Bi₄P₄S₃Te (space group Pm) | DFT-PBEsol | mean distance from Te to its 4 nearest neighbours 3.071 Å | mean distance from S to its 4 nearest neighbours 2.840 Å
NbO₄V (space group I4₁/a), (001) surface, film thickness 10.1 Å | HISS | computed band gap 3.33 eV
FeNb₂Pd (space group P4/mmm), (110) surface, film thickness 6.0 Å | DFT-HSE06 | work function 4.13 eV
MnNi3Te4 (space group P-43m) | optB86b-vdW (remark: not the ground state) | density of states within about 0.4 eV of the Fermi level 0.856 states/eV per atom | spin polarisation near the Fermi level 4.57 % | largest spin moment on one atom 2.641 μB
BaMg₂Si₂Sr (space group P4mm), Vac_Si× (site 1 of 2), supercell size: 24 atoms | MS1 | density of states within about 0.4 eV of the Fermi level 0.350 states/eV per atom
Nb₃Si₂ (space group P4/mbm), Ir_Nb (6-fold site), site fraction 1/18 | DFT-r2SCAN | density of states within about 0.4 eV of the Fermi level 0.512 states/eV per atom
LaY2Pd9 (space group P4/mmm), neutral N interstitial, 24-atom cell | vdW-DF3-opt1 | density of states within about 0.4 eV of the Fermi level 0.262 states/eV per atom
Rh2ZnB (space group P21/m), neutral Rh-on-Zn antisite, 32-atom cell, from the pure elements | DFT-r2SCAN | formation energy 1.44 eV
laitakarite (Bi₄Se₃) (space group R3̄m), In_Bi (6-fold site), site fraction 1/16 | r2SCAN+D3(BJ) | lattice constant a 4.246 Å | mean distance from the doped site to its 6 nearest neighbours 2.851 Å | change in volume per atom -0.979 %
Cd₃S₃TeZn (space group P3m1) | HISS | computed smallest direct gap 0.949 eV | hole mass (harmonic mean over directions) 0.338 m_e
MnFeAs (space group P-62m) | DFT-PBEsol | volume 12.4 Å³ per atom; vs experiment: volume = 13.38 Å³/atom (diffraction)
CMgN₂ (space group P6₃/mmc), B_C, doped with 12.5% boron | DFT-r2SCAN | net spin moment of the cell 0.978 μB | largest spin moment on one atom 0.177 μB
Mo₃NbTa₄ (space group Pmmm), Vac_Ta× (next to 6 Mo, 2 Nb and 6 Ta), supercell size: 32 atoms | DFT-r2SCAN | density of states within about 0.4 eV of the Fermi level 0.907 states/eV per atom
CeSe₃Yb (space group Cmcm), (110) surface, film thickness 7.6 Å | DFT-PBEsol | surface energy 0.80 J/m²
Ag₃Al₄CuLa₂ (space group P4̄m2), La_Al× (site 1 of 3), 40-atom simulation cell, with respect to the elemental phases | PET-MAD-S 1.6 (machine-learned potential) | formation energy 1.54 eV
FeNi6 (space group R-3) | EAM (force field) | shear modulus (Hill average) 100.2 GPa | Young's modulus (Hill average) 258.7 GPa | elastic constant C11 378.0 GPa | elastic constant C12 134.0 GPa | elastic constant C13 99.73 GPa | elastic constant C33 431.7 GPa
LaSr₂Te₃ (space group P3̄m1), (101̄0) surface, film thickness 11.9 Å | r2SCAN+SOC | density of states within about 0.2 eV of the Fermi level 0.522 states/eV per atom
Ti4SnPN2 (space group P-6m2), (11-20) surface, 4.7 Å film | DFT-PBEsol | surface energy 1.95 J/m²
Cd2HgS2Se (space group Cmc21), (100) surface, 6.3 Å film | r2SCAN+SOC (remark: doubtful: it includes the strain energy of another functional's geometry) | surface energy 0.42 J/m²
D019 Co₃Mo, Ni_Mo, site fraction 1/6 | PET-OMat-S (machine-learned potential) | substitution energy 1.10 eV
Ag₂GeS₄Sr (space group I222) | optB88-vdW | electron effective mass 0.23 electron masses
Al₅Mo (space group R3̄c), In_Mo, site fraction 1/8 | DFT-r2SCAN | substitution energy 3.96 eV
In₃Pd₂, film with its surfaces parallel to the (100) planes, about 11 Å thick, with tin in place of the outermost indium | DFT-HSE06 | computed band gap 0.00 eV
Bi₂InTe₄ (space group R3̄m), Te_In×, 28-atom simulation cell, with respect to the elemental phases | rVV10 | formation energy 1.17 eV